First-principles data

## wurtzite BN, uniaxial strain ∥ [11-20]: +1%
GLLB-SC results
computed band gap: 7.71 eV
expt.: unstrained BN (hexagonal (h-BN), P63/mmc): band gap = 5.8 eV (reflection)

## L12-ordered Pt3Ni
DFT-PBEsol results
remark: not the ground state
computed band gap: 0.00 eV

## In3CuSn in Cm, No. 8
DFT (r2SCAN) results
computed band gap: 0.00 eV

## AuHg3 in Pm-3n, No. 223
DFT-PBEsol results
computed band gap: 0.00 eV

## NiCl2, two-dimensional (2D) nanosheet
DFT-PBE results
computed band gap: 1.22 eV

## TaWMo2C4 in P-6m2, No. 187, uniaxial strain ∥ [1-100]: -1.5%
DFT-PBEsol results
computed band gap: 0.00 eV

## MgAl2O4 in R3m, No. 160, (0001) plane strained biaxially by -1%
HSE06@PBE results
computed band gap: 6.29 eV

## ordered Sc0.75Ga0.25N in R-3m, No. 166, (0001) plane strained biaxially by -1.2%
DFT-PBEsol results
computed band gap: 0.42 eV

## Ga2Al2As3Sb in Pm, No. 6
GW (G0W0 from PBE) results
computed band gap: 1.30 eV

## InSc2AlN4 in P-4m2, No. 115, (001) plane strained biaxially by +1.5%
r2SCAN0 results
remark: doubtful: the k-points may have missed a band edge, or a crossing of bands
computed band gap: 3.99 eV

## α-Si3N4, uniaxial strain ∥ [11-20]: -2.4%
HSE06@PBE results
computed band gap: 6.18 eV
expt.: unstrained Si3N4 (P31c): optical gap = 5.6 eV (powder, diffuse reflectance edge)

## TiNbO4 in I-4m2, +1.5% uniaxial strain along [100], other dimensions held
DFT-PBE results
computed band gap: 0.00 eV

## AgCd2AlS4 in Pmn21, No. 31, (001) in-plane biaxial strain of +3%, no out-of-plane cell relaxation
HSE06@PBE results
computed band gap: 2.47 eV

## InGaCdO4 in R3m, on the lattice of InGaZnO4
DFT (r2SCAN) results
computed band gap: 1.62 eV

## ordered AlP0.5Sb0.5 in R3m, No. 160, uniaxial strain ∥ [0001]: -1%
GLLB-SC results
computed band gap: 1.26 eV

## CuGaSSe in Cc, No. 9, (001) plane strained biaxially by -0.75%
DFT-PBE results
computed band gap: 0.37 eV
expt.: unstrained CuGaSSe (I-42d): optical gap = 1.92 eV (temperature not clearly stated, probably 77 K, absorption)

## c-Si
PBE+SOC results
computed band gap: 0.57 eV
expt.: band gap = 1.12 eV (diamond cubic, 300 K, absorptance spectroscopy with Tauc analysis)

## ordered Hf0.5Ti0.5O2 in I-4m2, No. 119, uniaxial strain ∥ [001]: +3%
DFT (LDA) results
computed band gap: 2.32 eV
expt.: Hf0.5Ti0.5O2 (orthorhombic, Pbcn): optical gap = 3.42 eV (nanostructure, nanocrystalline sputtered film, allowed indirect transition, optical transmission)

## alpha-BeO, (10-10) plane strained biaxially by +0.8%
revPBE+D3(BJ) results
computed band gap: 7.53 eV
expt.: unstrained BeO (P63mc): band gap = 10.6 eV

## TiSn2S6, two-dimensional (2D) nanosheet
LDA (VWN) results
computed band gap: 0.45 eV

## Cs2Fe3ZrF12 in R-3m, No. 166
DFT-PBE results
remark: doubtful
computed band gap: 0.25 eV

## Li4Mg2PbSn in R-3m, No. 166, uniaxial strain ∥ [0001]: +3%, transverse dimensions constant
DFT-PBE results
computed band gap: 0.00 eV

## Rb2SnAs2 in Ibam, No. 72
HSE06@PBE results
computed band gap: 1.40 eV

## KLiTa2O6 in R32, No. 155
HSE06@PBE results
computed band gap: 4.38 eV